DFT results

According to r2SCAN+SOC, HfZr2Cu in P4/mmm (+1.6% biaxial strain parallel to (001), zero out-of-plane strain) has a calculated band gap of 0.00 eV.
According to DFT-LDA, RbNaMg2P2 in P4mm has a hole mass (harmonic mean over directions) of 0.685 m_e.
At the PET-MAD-S 1.6 (machine-learned potential) level, Hg4S2SeTe in I-42m shows a volume of 29.2 Å³/atom.
According to DFT-LDA, CdI2-type tin diselenide has an onset of strong absorption (10 per μm) of 1.361 eV, a reflectance at 589 nm of 38.38 %, a refractive index at 589 nm of 3.835, an extinction coefficient at 589 nm of 1.233, a refractive index at 193 nm of 1.184 and an extinction coefficient at 193 nm of 2.435. Measurements on it find a refractive index of 3.26 (at 589 nm, middle principal value).
At the hybrid DFT (HSE06) level, ZrNbAl4 in F-43m shows a formation energy of -0.48 eV/atom.
At the AM05 level, BaTaO3 in Pm-3m shows a volume of 13.5 Å³/atom.
At the BEEF-vdW level, V2Ru3Zn in P4/mmm (-2.4% uniaxial strain along [001]) shows a volume of 13.6 Å³/atom.
According to hybrid DFT (HSE06), La3P2S in P-3m1 (remark: without LO-TO splitting) has a highest zone-center phonon of 275 cm-1.
According to r2SCAN+rVV10, AuSn in P21/m has a formation energy of -0.11 eV/atom. In experiments on AuSn (P63/mmc), the formation enthalpy is -30.5 kJ/mol (at 273 K, by metal solution calorimetry).
At the optB88-vdW level, Ti4HfC4 in I4/m (remark: doubtful: it includes the strain energy of another functional's geometry) shows a formation energy of -0.93 eV/atom.
According to hybrid DFT (HSE06), NbSiSb in P4/nmm has an elastic constant C33 of 299.8 GPa, an elastic constant C44 of 118.8 GPa, a Poisson's ratio (Hill average) of 0.194, a longitudinal speed of sound in a polycrystal of 6.412 km/s, a transverse speed of sound in a polycrystal of 3.951 km/s and an elastic Debye temperature of 495.5 K.
According to DFT (r2SCAN), RuCo2GeSi2 in P4mm has a lattice constant a of 2.865 Å, a lattice constant c of 8.561 Å, a density of 8.215 g/cm³ and a mean distance to the nearest neighbour of 2.447 Å.